Computed values

* Ba2RhO4 in I4/mmm: r2SCAN meta-GGA (remark: the magnetic order is undecided) maximum on-site magnetic moment 0.59 Bohr magnetons, saturation magnetization 0.12 T, abs(P(EF)) 85 %, energy advantage of parallel spin alignment over the best alternative arrangement 0.0 meV per magnetic atom
* Tb3Al2 in P4_2/mnm, no. 136: r2SCAN meta-GGA (remark: 4f moments left out) maximum on-site magnetic moment 0.10 Bohr magnetons, saturation magnetization 0.00 T, abs(P(EF)) 0.00 %, energy advantage of parallel spin alignment over the best alternative arrangement -43 meV per magnetic atom
* Zn16ReP7N24 in Pm, no. 6: r2SCANh maximum on-site magnetic moment 0.71 Bohr magnetons, saturation magnetization 0.05 T
* eta-trimanganese dinitride in I4/mmm, no. 139: r2SCAN meta-GGA maximum on-site magnetic moment 3.39 Bohr magnetons, saturation magnetization 0.00 T, abs(P(EF)) 0.00 %, energy advantage of parallel spin alignment over the best alternative arrangement -263 meV per magnetic atom; vs measured: ordered moment = 3.4 μB (for Mn, 11 K, neutron powder diffraction)
* Mg8Hg3MoTe12 in P1, no. 1: r2SCAN+rVV10 maximum on-site magnetic moment 2.75 Bohr magnetons, saturation magnetization 0.00 T, energy advantage of parallel spin alignment over the best alternative arrangement -1 meV per magnetic atom
* La5Au2Bi in I4/mcm, no. 140: r2SCAN+rVV10 maximum on-site magnetic moment 0.11 Bohr magnetons, saturation magnetization 0.06 T, abs(P(EF)) 15 %, energy advantage of parallel spin alignment over the best alternative arrangement 7 meV per magnetic atom
* SrFeO4 (strontium ferrate(VI)) in I4_1/a, no. 88: r2SCAN meta-GGA maximum on-site magnetic moment 1.27 Bohr magnetons, saturation magnetization 0.00 T, energy advantage of parallel spin alignment over the best alternative arrangement -9.7 meV per magnetic atom
* CrFe2Pt4 in I4/mmm, no. 139: r2SCAN meta-GGA maximum on-site magnetic moment 3.38 Bohr magnetons, saturation magnetization 0.00 T, abs(P(EF)) 0.00 %, energy advantage of parallel spin alignment over the best alternative arrangement -116 meV per magnetic atom